{"formula": "Zr3Ga2", "sg": "P4/mbm", "case": "(100) surface, 7.4 Å film", "xc": "PET-OMat-S (machine-learned potential)", "E_surf [J/m²]": 1.90}
{"formula": "trigonal ordered Hf0.5Zr0.5S1.5Se0.5", "sg": "P3m1", "xc": "HSE06@PBE", "calculated largest spacing between adjacent energy levels near the Fermi level [eV]": 1.326, "calculated energy of the lowest unoccupied state relative to the highest occupied state [eV]": 1.326}
{"formula": "orthorhombic C1 N1 Nb2", "sg": "Imm2", "case": "substitutional Cl on the N site, 1 in 8", "xc": "MACE-MPA-0 (machine-learned potential)", "substitution energy E_sub [eV]": 2.55}
{"formula": "alpha-Sn", "sg": "Fd-3m", "case": "substitutional Ga, 1 in 32", "xc": "PBEsol", "remark": "doubtful", "substitution energy E_sub [eV]": -0.08}
{"formula": "trigonal Pb2 S1 Se2 Sn1", "sg": "P3m1", "case": "(11-20) surface, 4.3 Å film", "xc": "PBE", "average nearest-neighbor distance [angstrom]": 2.745, "film thickness measured between the outermost atomic centers [angstrom]": 2.072, "min. internuclear distance [angstrom]": 2.618}
{"formula": "tetragonal Fe5 Ni4 Pt1", "sg": "P4/mmm", "case": "(110) surface, 5.4 Å film", "xc": "PBEsol", "net spin moment [μ_B/atom]": 1.75}
{"formula": "L11 PtCu", "sg": "R-3m", "case": "(11-20) surface, 8.2 Å film", "xc": "optB86b-vdW", "work function Φ [eV]": 5.15}
{"formula": "trigonal Mo1 N5 Ta2 W2", "sg": "P3m1", "case": "neutral vacant Ta site (site 1 of 2), 40-atom cell", "xc": "PBEsol", "average outward displacement of the defect's nearest neighbors [angstrom]": 0.054, "maximum atomic displacement in the host lattice [angstrom]": 0.100}
{"formula": "monoclinic Br1 Pb1 S2 Sb1", "sg": "C2/m", "case": "(100) surface, 20.5 Å film", "xc": "LAK", "ionization potential (IP) [eV]": 5.24}
{"formula": "rhombohedral ordered In0.5Ga0.5As", "sg": "R3m", "case": "neutral vacant Ga site (site 2 of 2), 32-atom cell", "xc": "PBE", "average outward displacement of the defect's nearest neighbors [angstrom]": -0.203, "maximum atomic displacement in the host lattice [angstrom]": 0.534}
{"formula": "rhombohedral Bi1 Sb1 Sn1 Te4", "sg": "R3m", "case": "2D sheet, 1 layer", "xc": "optB88-vdW", "remark": "doubtful", "CBM depth below vacuum [eV]": 4.57}
{"formula": "orthorhombic Al5 As6 Ga1", "sg": "Pmm2", "case": "substitutional Sn on the As site (site 2 of 4), 1 in 12", "xc": "PBE", "remark": "doubtful: it includes the strain energy of another functional's geometry", "substitution energy E_sub [eV]": 1.94}
{"formula": "ReO3-type WO3", "case": "neutral interstitial Li atom, 32-atom cell", "xc": "PBEsol", "remark": "doubtful", "net spin magnetisation per cell [Bohr magnetons]": 0.079, "largest local magnetic moment (spin contribution) [Bohr magnetons]": 0.010}
{"formula": "PtNi2Al3", "sg": "Cmmm", "case": "(010) surface, 12.3 Å film", "xc": "PBE", "DOS near EF (about ±0.2 eV) [states/eV per atom]": 0.400}
{"formula": "orthorhombic Al1 Nb1 O4", "sg": "Cmmm", "case": "(010) surface, 12.9 Å film", "xc": "CHGNet 0.3.0 (machine-learned potential)", "E_surf [J/m²]": 0.36}
{"formula": "monoclinic Ba1 C1 Cl1 N1 S1", "sg": "P21/m", "case": "(010) surface, 4.6 Å film", "xc": "HSE06@PBE", "CBM depth below vacuum [eV]": 1.82}
{"formula": "orthorhombic Mn2 P2 Pt1 Ru1", "sg": "Pmn21", "case": "(100) surface, 3.6 Å film", "xc": "r²SCAN", "work function Φ [eV]": 4.50}
{"formula": "Ba1 Cl2", "case": "film, in (110) orientation,, about 10 Å thick, with Pb for the outermost Ba", "xc": "SCAN", "ionization potential (IP) [eV]": 7.17}
{"formula": "orthorhombic Ge1 O6 Si2", "sg": "C222", "xc": "PBE", "calculated bandgap energy [eV]": 4.49}
{"formula": "MgAl", "sg": "R-3m", "case": "(10-10) surface, 6.1 Å film", "xc": "MACE-MPA-0 (machine-learned potential)", "E_surf [J/m²]": 0.73}
{"formula": "hexagonal Li3P", "case": "under +2% of biaxial strain in the (0001) plane", "xc": "HSE03", "calculated largest spacing between adjacent energy levels near the Fermi level [eV]": 1.254, "calculated energy of the lowest unoccupied state relative to the highest occupied state [eV]": 1.254}
{"formula": "orthorhombic Ir1 Mo1 O5", "sg": "Amm2", "case": "(110) surface, 4.1 Å film", "xc": "PET-OMAD-S (machine-learned potential)", "E_surf [J/m²]": 0.80}
{"formula": "monoclinic Ge2 Si3 Sn1", "sg": "Cm", "xc": "PBEsol", "V/N [Å³/atom]": 23.1}
{"formula": "chalcopyrite ZnSnP2", "sg": "I-42d", "case": "(110) surface, 7.9 Å film", "xc": "PBE+D3(BJ)", "ionization potential (IP) [eV]": 5.12, "measured": "ZnSnP2 (I-42d): ionisation energy 5.2 eV"}